First-principles data

1. MnFeCoPd (I-4m2): PBEsol (remark: not the ground state) polycrystalline longitudinal sound velocity 5.609 km s⁻¹, transverse acoustic velocity vT in polycrystalline form 3.107 km s⁻¹, ΘD (elastic) 454.7 K
2. C5N4 (R3c): PBEsol+D3(BJ) (remark: doubtful) me* 2.93 m0
3. YSc₄Ir₅ (P4/mmm): r2SCAN cell volume per atom 17.3 Å³/atom
4. Ba₃ZnS₄ (R-3c): MACE-MPA-0 (machine-learned potential) lowest zone-center optical phonon frequency (negative if imaginary) 55.63 cm⁻¹
5. Sn₂PtS₆, 2D slab: rSCAN VBM depth below vacuum 6.71 eV
6. GdO2 (Fm-3m): PBEsol+U cell volume per atom 13.5 Å³/atom
7. W3MoSi2 (Fmm2): PBEsol density of electronic states g(E) within roughly 0.2 eV on either side of the Fermi level 0.610 states/eV per atom
8. Mn₃FePd₄ (P2/m), under biaxial strain of +0.5% in the (001) plane: PBEsol cell volume per atom 14.1 Å³/atom
9. scheelite-type SmAsO₄, under biaxial strain of +1.6% in the (001) plane: PET-OMat-S (machine-learned potential) E(ε) − E(0) 5.102 meV per atom, average in-plane stress (tensile positive) 3.933 GPa
10. SrCuSF (P4/nmm), ε = -3.6% along [001], all other strain components zero: HSE06 computed minimum vertical band gap 3.053 eV, median optical transition energy 7.829 eV, E(ε) − E(0) 7.860 meV per atom, applied uniaxial stress (σ > 0 for tension) -3.904 GPa; vs expt.: unstrained SrCuSF (P4/nmm): band gap 3.1 eV
11. Sn₉Si₂C (P3m1), [1-100] axis strained uniaxially by -1.6%: PBEsol cell volume per atom 28.6 Å³/atom
12. Rb2TeCl4Br2 (I4/mmm): CHGNet 0.3.0 (machine-learned potential) cell volume per atom 34.2 Å³/atom
13. KFeO3 (Pm-3m), on the lattice of KOsO3: LDA (VWN) magnetic moment per atom 0.84 μB per atom
14. MgHg₂ZnO₄ (Pmm2): HSE06+D3(BJ) computed electronic band gap 0.00 eV
15. tetragonal LaVO4 (I41/amd), +2% uniaxial strain along [100]: TPSS (remark: doubtful) hole eff. mass (directional harmonic avg.) 1.548 m0
16. In₂GaAs₃ (C2/m): PET-OMat-S (machine-learned potential) E_form -0.03 eV/atom
17. Fe4Pd3 (I4/mmm): MACE-MPA-0 (machine-learned potential) G_VRH 61.81 GPa, VRH Young's modulus 164.0 GPa, elastic tensor component C11 262.2 GPa, elastic tensor component C12 68.58 GPa, elastic tensor component C13 139.8 GPa, elastic tensor component C33 200.1 GPa
18. W₃Mo₅ (Imm2): PET-OMAD-S (machine-learned potential) B0 274 GPa
19. Ge₂TeS₃ (C2), [010] axis strained uniaxially by -1%: HSE06 longest Ge–neighbour distance in the first coordination sphere 2.238 Å
20. WMoIrCu (Pmm2): r2SCAN cell volume per atom 14.4 Å³/atom
21. AlB₄N₅ (I-4m2), under biaxial strain of -1% in the (100) plane: PET-MAD-S 1.6+D3(BJ) (machine-learned potential) cell volume per atom 6.5 Å³/atom
22. TiNb₅NiPt (Pmm2), under biaxial strain of +1.5% in the (100) plane: HSE06 density of electronic states g(E) within roughly 0.2 eV on either side of the Fermi level 0.494 states/eV per atom, E(ε) − E(0) 9.120 meV per atom, average in-plane stress (tensile positive) 5.851 GPa
23. BaCaSnBiO₆ (F-43m), cell parameters taken from BaSrSnBiO₆: HSE06 computed electronic band gap 0.00 eV
24. BiScCl₆ (R-3): PET-OMat-S+D3(BJ) (machine-learned potential) cell volume per atom 25.9 Å³/atom